First-principles data

Within HSE06 hybrid DFT, InRhF<sub>6</sub> (#148) is found to have a theoretical band gap of 3.84 eV. W2MoC3 (Cm) was studied in r2SCAN+SOC, where its energy of formation equals -0.21 eV/atom. Within MACE-MPA-0 (machine-learned potential), rock-salt ZrN (-0.8% biaxial strain in the (111) plane) (remark: without LO-TO splitting) is found to have a top optical phonon of 422 cm-1. Within r2SCAN meta-GGA, GdLaON (#10) is found to have a bulk modulus of 145 GPa. CaPdGa<sub>2</sub>Sn (#107) was studied in DFT-LDA, where its density of states within about 0.2 eV of the Fermi level equals 0.361 states/eV per atom. InCrO2 (R-3m) (+1.5% biaxial strain in the (11-20) plane, other dimensions held) was studied in HLE17, where its density of states within about 0.2 eV of the Fermi level equals 0.085 states/eV per atom and its largest spin moment on one atom equals 3.079 μB. In experiments on RbCl (Fm-3m), the formation enthalpy is -430.4 kJ/mol, or -2.23 eV/atom (rock-salt, 298 K). rock-salt RbCl (Fm-3m) was studied in r2SCAN meta-GGA, where its energy of formation equals -2.21 eV/atom. CsTlSe (P4/nmm) was studied in sX-LDA, where its mean electron mass equals 0.43 m_e. Experimentally, unstrained Bi4Se3 (R-3m) has a volume of 30.08 Å³/atom (diffraction). Within GFN1-xTB (tight binding), laitakarite (Bi4Se3) (R-3m) (+2% biaxial strain in the (0001) plane) is found to have a volume of 27.7 Å³/atom. Within r2SCAN meta-GGA, ordered In<sub>0.25</sub>Al<sub>0.75</sub>As<sub>0.25</sub>Sb<sub>0.75</sub> (#160) (on the lattice of InAl3PSb3) (remark: without LO-TO splitting) is found to have a top optical phonon of 345 cm-1. LaGaAl (#194) was studied in optPBE-vdW, where its elastic constant C33 equals 91.75 GPa, its elastic constant C44 equals 51.58 GPa, its Poisson's ratio (Hill average) equals 0.194, its longitudinal speed of sound in a polycrystal equals 4.974 km/s, its transverse speed of sound in a polycrystal equals 3.066 km/s and its elastic Debye temperature equals 344.8 K. Within DFT (PBEsol), ZrZnGa (#216) (on the lattice of ZrCuGa) is found to have an electron-phonon coupling constant λ of 0.869 and an electrons' mean free path at 300 K of 2.427 nm. Within DFT-LDA, ordered PbGe<sub>0.25</sub>Sn<sub>0.75</sub> (#38) is found to have a volume of 33.6 Å³/atom. Zr<sub>3</sub>NbZn<sub>2</sub> (#123) was studied in r2SCAN-L, where its energy of formation equals -0.16 eV/atom. In<sub>3</sub>AlN<sub>3</sub>As (#8) was studied in HSE06 hybrid DFT, where its volume equals 16.5 Å³/atom. Within TPSS, IrNiSi<sub>4</sub> (#166) is found to have a density of states within about 0.2 eV of the Fermi level of 0.224 states/eV per atom. Within DFT-LDA, MgIrSb (#216) is found to have a lowest optical phonon at the zone centre (negative if imaginary) of 158.3 cm⁻¹. Within HSE06 hybrid DFT, ordered Ge<sub>0.75</sub>Si<sub>0.25</sub>O<sub>2</sub> (#47) is found to have a theoretical band gap of 4.42 eV. Within PET-OMAD-S (machine-learned potential), Pb<sub>3</sub>CdS<sub>4</sub> (#12) is found to have a bulk modulus of 57 GPa. Within DFT (PBEsol), In<sub>2</sub>Al<sub>5</sub>P<sub>3</sub>Sb<sub>4</sub> (#160) is found to have a volume of 26.7 Å³/atom. Within PBEsol+DMFT, CoGaF6 (R-3) is found to have a largest lasting moment of a d shell in the paramagnet of 3.818 μB and a largest instantaneous moment of a d shell of 3.840 μB. Within r2SCAN meta-GGA, Ta<sub>2</sub>GeP (#7) (remark: doubtful: the cell and its end members may not have kept one structure) is found to have an energy of mixing from TaGe and TaP in the I41md structure of 17.35 meV/atom. AuGePSe (#160) was studied in HSE06 hybrid DFT (remark: without LO-TO splitting), where its top optical phonon equals 423 cm-1. Measurements on V3Al (Pm-3n) find a band gap of 0 eV (A15, a metal, no gap). V<sub>3</sub>Al (#223) was studied in HSE12, where its theoretical band gap equals 0.00 eV.